When Gd1 K1 Te2 (R-3m) is measured, the volume is 35.66 Å³/atom (diffraction). SevenNet-0+D3(BJ) (machine-learned potential) predicts that Gd1 K1 Te2 (R-3m, No. 166) has a volume per atom of 34.9 Å³ per atom. GGA-PBEsol gives Ag2 S3 Si1 (Cmc2_1, No. 36) a volume per atom of 20.5 Å³ per atom.